Cu3Zn2Ga3S8 [P222, No. 16]
functional: DFT-r2SCAN
ρ: 4.34 g/cc
energy relative to the most stable decomposition products: 8 meV per atom
atomisation energy per atom: 3.70 eV per atom

CsAlI4 [P21/c]
functional: HSEsol
theoretical bandgap: 4.29 eV

PbO (lead monoxide) [R3, No. 146]
functional: optB86b-vdW
net magnetic moment μ: 0.00 μB/atom

Bi2O2Se (bismuth oxyselenide) [I4/mmm, No. 139]
functional: r2SCAN+D4
formation enthalpy: -1.10 eV per atom
experiment: formation enthalpy -437.7 kJ/mol (298 K, temperature dependence of measured decomposition pressure)

Tl2CdF4 [C2/m, No. 12]
functional: DFT-r2SCAN
ρ: 7.50 g/cc
atomisation energy per atom: 3.36 eV per atom

C2H4B6O7 [C2, No. 5]
functional: DFT-PBE
mean atomic volume: 25.3 Å³ per atom

Ca2AuBi [P21/m, No. 11]
functional: DFT-r2SCAN
formation enthalpy: -0.97 eV per atom

K2PdP2 [Cmcm, No. 63]
functional: r2SCAN+rVV10
formation enthalpy: -0.41 eV per atom

La3TlN [Pm-3m, No. 221]
functional: DFT-PBE
mean atomic volume: 27.2 Å³ per atom

SrGaO(BO3) [P-6, No. 174]
functional: DFT-r2SCAN
ρ: 4.66 g/cc
energy relative to the most stable decomposition products: 35 meV per atom
atomisation energy per atom: 5.83 eV per atom

PtTe [R-3m, No. 166]
functional: r2SCAN+rVV10
formation enthalpy: -0.21 eV per atom

KCrIr3P4 [P2, No. 3]
functional: DFT-r2SCAN
mean atomic volume: 23.0 Å³ per atom

BaMoO3 [P4/mmm, No. 123]
functional: r2SCAN+U
net magnetic moment μ: 0.00 μB/atom

HfSbNS [P21/m]
functional: DFT-PBE
ρ: 6.94 g/cc
energy relative to the most stable decomposition products: 114 meV per atom
atomisation energy per atom: 5.37 eV per atom

K4La7Cl25 [Pm, No. 6]
functional: DFT-r2SCAN
net magnetic moment μ: 0.00 μB/atom

Re2Ru5B13 [P-6m2, No. 187]
functional: DFT-r2SCAN
formation enthalpy: -0.38 eV per atom

Gd2LuH3S3 [P-6m2, No. 187]
functional: DFT-r2SCAN
bulk modulus B0: 96 GPa

Sm2Ir2Cd [P4/mbm]
functional: DFT-r2SCAN
formation enthalpy: -0.61 eV per atom

RbScCl2F2 [P4/mmm, No. 123]
functional: DFT-r2SCAN
formation enthalpy: -3.22 eV per atom

CsAgBr3 [I4/mmm]
functional: DFT-r2SCAN
formation enthalpy: -1.10 eV per atom

ErMoGa5 [P4/mmm, No. 123]
functional: DFT-r2SCAN
formation enthalpy: -0.27 eV per atom

Li5CuO4 [C2/m, No. 12]
functional: r2SCANh
theoretical bandgap: 2.35 eV

Th2MnSi5 [Amm2]
functional: DFT-r2SCAN
mean atomic volume: 18.4 Å³ per atom

NaYCu2O4 [P4/mmm, No. 123]
functional: r2SCAN+rVV10
mean atomic volume: 11.3 Å³ per atom